{"compound": "AsIn2Sb", "space_group": "P-4m2, #115", "system": "at 1.5 GPa", "method": "PBE", "unit-cell parameter a [Å]": 4.488, "lattice parameter c [Å]": 6.342, "ρ [g/cm^3]": 5.543, "average nearest-neighbour interatomic distance [Å]": 2.718, "shortest As nearest-neighbour distance [Å]": 2.688, "maximum first-shell bond length around arsenic [Å]": 2.688}
{"compound": "Ge2Sc2Te5", "space_group": "P-3m1, #164", "system": "+2.4% uniaxial strain along [11-20]", "method": "rev-vdW-DF2", "unit-cell parameter a [Å]": 4.179, "ρ [g/cm^3]": 5.579, "average nearest-neighbour interatomic distance [Å]": 2.916, "shortest Te nearest-neighbour distance [Å]": 2.842, "maximum first-shell bond length around tellurium [Å]": 3.088, "avg. transverse strain εT [%]": -0.592}
{"compound": "C3Si2", "space_group": "R3m, #160", "system": "+0.5% biaxial strain in the (0001) plane", "method": "PBEsol", "unit-cell parameter a [Å]": 3.006, "lattice parameter c [Å]": 37.48, "ρ [g/cm^3]": 3.132, "average nearest-neighbour interatomic distance [Å]": 1.737, "shortest C nearest-neighbour distance [Å]": 1.530, "maximum first-shell bond length around carbon [Å]": 1.884}
{"compound": "C4Hf5N", "space_group": "R-3m, #166", "system": "+1.2% biaxial strain in the (0001) plane", "method": "r2SCAN", "unit-cell parameter a [Å]": 3.303, "lattice parameter c [Å]": 39.67, "ρ [g/cm^3]": 12.68, "average nearest-neighbour interatomic distance [Å]": 2.291, "shortest N nearest-neighbour distance [Å]": 2.343, "maximum first-shell bond length around nitrogen [Å]": 2.343}
{"compound": "TiF2Cl2", "space_group": "Cmmm", "method": "r2SCAN+D3(BJ)", "unit-cell parameter a [Å]": 3.885, "b-axis lattice constant [Å]": 14.89, "lattice parameter c [Å]": 3.882, "ρ [g/cm^3]": 2.318, "average nearest-neighbour interatomic distance [Å]": 2.055, "shortest Ti nearest-neighbour distance [Å]": 1.941}
{"compound": "Ga16Hf6Ni7", "space_group": "Fm-3m, #225", "method": "PBE", "unit-cell parameter a [Å]": 12.07}
{"compound": "Sr3Ti2SnO9", "space_group": "P4/mmm", "system": "+4.5% biaxial strain in the (001) plane", "method": "PBE", "unit-cell parameter a [Å]": 4.186, "lattice parameter c [Å]": 11.70, "ρ [g/cm^3]": 5.033, "average nearest-neighbour interatomic distance [Å]": 2.171, "shortest Sn nearest-neighbour distance [Å]": 2.042, "maximum first-shell bond length around tin [Å]": 2.093}
{"compound": "SSeSn4Te2", "space_group": "P2/m, #10", "system": "+3% biaxial strain in the (001) plane", "method": "PBE", "unit-cell parameter a [Å]": 7.751, "b-axis lattice constant [Å]": 4.493, "lattice parameter c [Å]": 7.376, "ρ [g/cm^3]": 5.807, "average nearest-neighbour interatomic distance [Å]": 3.051, "shortest Sn nearest-neighbour distance [Å]": 2.981}
{"compound": "B4Fe2Mo", "space_group": "Immm, #71", "system": "-0.5% uniaxial strain along [010]", "method": "PBEsol", "unit-cell parameter a [Å]": 2.970, "b-axis lattice constant [Å]": 3.053, "lattice parameter c [Å]": 12.54, "ρ [g/cm^3]": 7.328, "average nearest-neighbour interatomic distance [Å]": 1.936, "shortest B nearest-neighbour distance [Å]": 1.783, "measured": "B4Fe2Mo (Immm): a = 2.984, b = 3.128, c = 12.7 Å (diffraction, on the paper's own axes)"}
{"compound": "CoMn3Si4", "space_group": "R3, #146", "system": "-3% uniaxial strain along [0001]", "method": "PBE", "unit-cell parameter a [Å]": 6.407, "lattice parameter c [Å]": 7.521, "ρ [g/cm^3]": 6.262, "average nearest-neighbour interatomic distance [Å]": 2.274, "shortest Co nearest-neighbour distance [Å]": 2.218, "maximum first-shell bond length around cobalt [Å]": 2.766}
{"compound": "Cu2La", "space_group": "P6/mmm, #191", "method": "PBEsol", "unit-cell parameter a [Å]": 4.273, "lattice parameter c [Å]": 3.746, "ρ [g/cm^3]": 7.455, "average nearest-neighbour interatomic distance [Å]": 2.677, "shortest Cu nearest-neighbour distance [Å]": 2.467, "maximum first-shell bond length around copper [Å]": 2.467, "measured": "a = 4.345, c = 3.819 Å (diffraction)"}
{"compound": "Cu2O4SnZn", "space_group": "P-3m1, #164", "system": "-2.4% biaxial strain in the (0001) plane", "method": "PBEsol", "unit-cell parameter a [Å]": 3.169, "lattice parameter c [Å]": 11.63, "ρ [g/cm^3]": 6.155, "average nearest-neighbour interatomic distance [Å]": 1.885, "shortest O nearest-neighbour distance [Å]": 1.766, "maximum first-shell bond length around oxygen [Å]": 1.882}
{"compound": "AsBrHg2", "space_group": "R3m, #160", "method": "PBE+D3(BJ)", "unit-cell parameter a [Å]": 4.503, "lattice parameter c [Å]": 21.84, "ρ [g/cm^3]": 7.221, "average nearest-neighbour interatomic distance [Å]": 2.665}
{"compound": "Hf2N5Ti2Zr", "space_group": "Cm, #8", "system": "-1.2% biaxial strain in the (010) plane", "method": "PBE", "unit-cell parameter a [Å]": 9.826, "b-axis lattice constant [Å]": 4.480, "lattice parameter c [Å]": 6.954, "ρ [g/cm^3]": 9.406, "average nearest-neighbour interatomic distance [Å]": 2.163, "shortest N nearest-neighbour distance [Å]": 2.134}
{"compound": "LiNaS2", "space_group": "P3m1, #156", "system": "-1.5% biaxial strain in the (0001) plane", "method": "PBEsol", "unit-cell parameter a [Å]": 4.161, "lattice parameter c [Å]": 9.885, "ρ [g/cm^3]": 2.107, "average nearest-neighbour interatomic distance [Å]": 2.433, "shortest Li nearest-neighbour distance [Å]": 2.614, "maximum first-shell bond length around lithium [Å]": 2.719}
{"compound": "GeN4O2Si2Ti", "space_group": "P1, #1", "method": "PBE", "unit-cell parameter a [Å]": 5.096, "b-axis lattice constant [Å]": 5.510, "lattice parameter c [Å]": 5.529, "ρ [g/cm^3]": 3.186, "average nearest-neighbour interatomic distance [Å]": 1.712}
{"compound": "InNPSc", "space_group": "P3m1, #156", "system": "+2.25% biaxial strain in the (0001) plane", "method": "PBE", "unit-cell parameter a [Å]": 3.922, "lattice parameter c [Å]": 6.113, "ρ [g/cm^3]": 4.175, "average nearest-neighbour interatomic distance [Å]": 2.294, "shortest N nearest-neighbour distance [Å]": 2.209, "maximum first-shell bond length around nitrogen [Å]": 2.279}
{"compound": "CeC3O6H3", "space_group": "R3m, #160", "system": "+1% biaxial strain in the (0001) plane", "method": "PBEsol", "unit-cell parameter a [Å]": 10.76, "lattice parameter c [Å]": 4.015, "ρ [g/cm^3]": 3.407, "average nearest-neighbour interatomic distance [Å]": 1.291, "shortest C nearest-neighbour distance [Å]": 1.113, "maximum first-shell bond length around carbon [Å]": 1.113, "measured": "unstrained CeC3O6H3 (R3m): a = 10.706, c = 4.12 Å (296 K, diffraction)"}
{"compound": "Sb2SeTe2", "space_group": "R3m, #160", "system": "+1% uniaxial strain along [1-100]", "method": "PBE+D3(BJ)", "unit-cell parameter a [Å]": 4.222, "ρ [g/cm^3]": 6.476, "average nearest-neighbour interatomic distance [Å]": 2.953, "shortest Te nearest-neighbour distance [Å]": 2.986, "maximum first-shell bond length around tellurium [Å]": 3.180, "avg. transverse strain εT [%]": -0.349}
{"compound": "FeRbTe2", "space_group": "C2/c, #15", "system": "-1.5% biaxial strain in the (100) plane", "method": "PBE", "unit-cell parameter a [Å]": 8.162, "b-axis lattice constant [Å]": 12.82, "lattice parameter c [Å]": 5.892, "ρ [g/cm^3]": 4.593, "average nearest-neighbour interatomic distance [Å]": 2.839, "shortest Rb nearest-neighbour distance [Å]": 3.743}
{"compound": "HfS4Zr", "space_group": "P-3m1, #164", "system": "-0.8% biaxial strain in the (0001) plane", "method": "PBE+D3(BJ)", "unit-cell parameter a [Å]": 3.588, "lattice parameter c [Å]": 11.50, "ρ [g/cm^3]": 5.155, "average nearest-neighbour interatomic distance [Å]": 2.542, "shortest Hf nearest-neighbour distance [Å]": 2.538, "maximum first-shell bond length around hafnium [Å]": 2.538}
{"compound": "HfZr", "space_group": "P-6m2, #187", "method": "PBEsol", "unit-cell parameter a [Å]": 3.172, "lattice parameter c [Å]": 5.054, "ρ [g/cm^3]": 10.17, "average nearest-neighbour interatomic distance [Å]": 3.121, "d_min(Zr–any atom) [Å]": 3.121}
{"compound": "CaMn3Si7", "space_group": "R-3c", "method": "PBE", "unit-cell parameter a [Å]": 7.565, "lattice parameter c [Å]": 19.52}
{"compound": "ReS4Tl", "space_group": "I41/amd, #141", "method": "PBE", "unit-cell parameter a [Å]": 6.684, "lattice parameter c [Å]": 16.94, "ρ [g/cm^3]": 4.554, "average nearest-neighbour interatomic distance [Å]": 2.361}